[r²SCAN] Ga2AgSc3 (P-3m1): resistivity times mean free path along worst axis = 26.0 ×10⁻¹⁶ Ω m²
[r²SCAN] RbLiCd3O4 (Cm): mean Bader charge (Rb) = 0.82 e, mean Bader charge (Li) = 0.89 e, mean Bader charge (Cd) = 1.15 e, mean Bader charge (O) = -1.29 e
[r²SCAN] SnRh2Mg4Ge (P-6m2): electrons per atom (filled shells, Ge 4s) = 1.6, band centre from the Fermi level (filled shells, Ge 4s) = -8.80 eV, electrons per atom (filled shells, Ge 4p) = 3.5, band centre from the Fermi level (filled shells, Ge 4p) = -3.03 eV
[r2SCAN+rVV10] RbPu2SbS8 (Cm): quadrupole coupling size (Sb) = 281 MHz, highest NQR line (Sb) = 79.0 MHz
[r²SCAN] RuGd2NaO6 (P2_1/c): electron density of states mass = 7.6 m_e, effective density of conduction states at 300 K = 5.3e+20 per cm³, distance to the next conduction band of its spin = 0.00 eV, hole mass = 5.1 m_e, hole density of states mass = 7.9 m_e, effective density of valence states at 300 K = 5.5e+20 per cm³
[r2SCAN+rVV10] Bi2AuRb2Cs3 (R-3m): formation energy = -0.6 eV per atom
[r²SCAN] Zn4SrSi2 (Cmmm): reflectance (450 nm) = 62 %, reflectance (550 nm) = 61 %, reflectance (633 nm) = 57 %, reflectance (650 nm) = 56 %
[r²SCAN] MgKH2F (P4/mmm): mean Bader charge (K) = 0.82 e, mean Bader charge (Mg) = 1.71 e, mean Bader charge (H) = -0.80 e, mean Bader charge (F) = -0.93 e
[r2SCAN shifted to the HSE06 gap] PtCaF6 (C2/m): onset of direct absorption at 1 per μm = 5.03 eV, computed onset above band gap = 0.17 eV, onset of direct absorption at 10 per μm = 7.46 eV, direct absorption at 589 nm = 0.00 per μm, efficiency of an ideal solar cell 0.5 μm thick by direct absorption = 0.0 %
[r²SCAN] InNi5La12 (Immm): mean Bader charge (La) = 0.78 e, mean Bader charge (Ni) = -1.50 e, mean Bader charge (In) = -1.86 e
[r²SCAN] GaY5Si2 (I4/mcm) (remark: metallic, and in good metals electrons carry most of the heat): bulk over shear modulus = 1.52, longitudinal sound speed = 5.01 km/s, transverse sound speed = 2.97 km/s, mean sound speed = 3.29 km/s, Debye temperature = 335 K, minimum lattice thermal conductivity = 0.71 W/(m K)
[r²SCAN] FeNi3Al4 (P4/mmm) (remark: metallic, and in good metals electrons carry most of the heat): bulk over shear modulus = 1.91, longitudinal sound speed = 6.71 km/s, transverse sound speed = 3.73 km/s, mean sound speed = 4.15 km/s, Debye temperature = 540 K, minimum lattice thermal conductivity = 1.5 W/(m K)
[r²SCAN] MgSr2SbO6 (R-3): mean Bader charge (Sr) = 1.64 e, mean Bader charge (Mg) = 1.77 e, mean Bader charge (Sb) = 3.08 e, mean Bader charge (O) = -1.35 e
[r²SCAN] SnGa2Pt2RhY3 (Amm2) (remark: metallic, and in good metals electrons carry most of the heat): bulk over shear modulus = 2.82, longitudinal sound speed = 4.28 km/s, transverse sound speed = 2.10 km/s, mean sound speed = 2.36 km/s, Debye temperature = 258 K, minimum lattice thermal conductivity = 0.64 W/(m K)
[r²SCAN] NbInBi2O7 (Imma): energy above hull = 58 meV/atom, cohesive energy = 4.94 eV/atom, density = 8.09 g/cm³, formation energy with spin-orbit coupling = -1.820 eV/atom
[r²SCAN] Sc8C3O4N (R-3m): absorption of a small sphere in water (400 to 700 nm) = 11 μm²/μm³, absorption of a small sphere in water (700 to 1350 nm) = 14 μm²/μm³
[r²SCAN] ordered Hf0.5Ti0.5Mo2 (F-43m): nearest neighbours (Mo–Mo) = 2.64 Å, nearest neighbours (Hf–Mo) = 3.10 Å, nearest neighbours (Ti–Mo) = 3.10 Å
[r²SCAN] SmLi3As2 (P-3m1): electron density of states mass = 0.88 m_e, effective density of conduction states at 300 K = 2.1e+19 per cm³, distance to the next conduction band = 2.26 eV, hole mass = 0.32 m_e, hole density of states mass = 0.53 m_e, effective density of valence states at 300 K = 9.7e+18 per cm³
[HSE06] AcIn2RbCl6 (R3): computed least direct gap = 4.28 eV, computed band gap with spin-orbit coupling = 4.13 eV, computed least direct gap with spin-orbit coupling = 4.26 eV
[r²SCAN] PuCuSrS3 (Cmcm): effective density of valence states at 300 K = 2.5e+19 per cm³, distance to the next valence band of its spin = 0.18 eV, distance to the valence top of the other spin = 1.11 eV
[r2SCAN+rVV10] BiAu2BaP (P2_1/m): resistivity times mean free path along worst axis = 505 ×10⁻¹⁶ Ω m²
[r²SCAN] MgBeSi2As4 (I-4): bulk modulus = 73 GPa
[r2SCAN+U shifted to the HSE06 gap] TiMnO4 (Cccm): onset of direct absorption at 1 per μm = 3.56 eV, computed onset above band gap = 0.31 eV, onset of direct absorption at 10 per μm = 3.88 eV, direct absorption at 589 nm = 0.00 per μm, efficiency of an ideal solar cell 0.5 μm thick by direct absorption = 1.3 %
[r²SCAN] In11S16 (P-4m2): mean Bader charge (In) = 1.40 e, mean Bader charge (S) = -0.96 e
[HSE06] C12H8P8 (P-1): computed least direct gap = 2.85 eV, computed band gap with spin-orbit coupling = 2.83 eV
[r²SCAN] Ti2AlSi2 (P4/mbm): volume = 15 Å³ per atom
[r²SCAN] Sn4InCa5 (P4/mmm): computed band gap = 0.0 eV
[r2SCAN+rVV10] Y5Ge2Sb2 (Cmce): interband ε2 (3 eV) = 10, interband ε2 (5 eV) = 9.3
[r2SCAN+U] NiAg2TlF8 (P2/m): distance to the next valence band of its spin = 0.47 eV
[r²SCAN] BaPt6Ga4 (P-6m2): volume = 17 Å³ per atom
[HSE06] MoO3 (Pc): computed band gap = 2.3 eV [experimental value: MoO3 (Pnma): band gap 2.8 eV (powder, diffuse reflectance)]
[r²SCAN] PdRh7 (Fm-3m): states at the Fermi level = 1.48 per eV per atom